* MgCdSe2 (space group P3m1, #156): PET-OMAD-S (machine-learned potential) mean atomic volume 27 Å3/atom
* NaNCO (space group R3m, #160), biaxially strained by +0.5% in the (0001) plane: DFT-PBEsol mean atomic volume 14 Å3/atom [measured: unstrained NaNCO (R3m): volume = 13.93 Å³/atom (diffraction)]